K2B4O7 (P-1): calculated and measured properties

Volume
- experiment: 11.92 Å³/atom (diffraction)
- calculated, PBE0: 12.13 Å³/atom
- calculated, GGA-PBEsol: 11.97 Å³/atom
- calculated, GGA-PBE: 12.48 Å³/atom
- calculated, HSE06: 12.12 Å³/atom
- calculated, PBE+D3: 12.05 Å³/atom
- calculated, r²SCAN: 11.94 Å³/atom
- calculated, r2SCAN0: 11.78 Å³/atom
- calculated, HSEsol: 11.77 Å³/atom
- calculated, revPBE: 13.02 Å³/atom
- calculated, BLYP: 12.82 Å³/atom
- calculated, r2SCANh: 11.86 Å³/atom
- calculated, optB88-vdW: 11.9 Å³/atom
- calculated, PET-MAD (a learned potential that was trained on r2SCAN), at its own relaxed structure and not DFT's: 11.91 Å³/atom
- calculated, LDA: 11.31 Å³/atom